{"compound": "BiSBr", "space_group": "Pnma", "lab value": "BiSBr (Pnma): smallest direct gap = 2.03 eV (film, photothermal deflection spectroscopy)", "method": "HSE", "calculated min. direct gap [eV]": 2.68}
{"compound": "Na2BaMgC2O6F2", "space_group": "P-3m1", "method": "HSE", "calculated min. direct gap [eV]": 6.19, "D_calc [g/cm3]": 3.53, "ΔE vs. competing phases [meV atom⁻¹]": 71}
{"compound": "KTaSe2", "space_group": "P63/mmc", "method": "HSE", "calculated min. direct gap [eV]": 1.50}
{"compound": "CrSc2O6", "space_group": "C2/c", "method": "HSE", "calculated min. direct gap [eV]": 2.72}